DFT-r2SCAN run on InAl3P2As2 (Pmm2), +0.8% uniaxial strain along [100] finished: longest As–X distance (X = first-shell neighbor) = 2.599 angstrom, average transverse strain = -0.204 %
DFT-PBE run on Na4Br3Cl (Pm-3m) finished: theoretical band-gap energy = 4.25 eV
r²SCAN+rVV10 run on ZnSe (P4/nmm) finished: volume per atom = 22.2 Å^3/atom [measured: ZnSe (F-43m): volume = 22.55 Å³/atom (diffraction)]
DFT-PBE run on ZnS (P3m1), -1.2% biaxial strain in the (0001) plane finished: (0001) out-of-plane strain = 0.715 %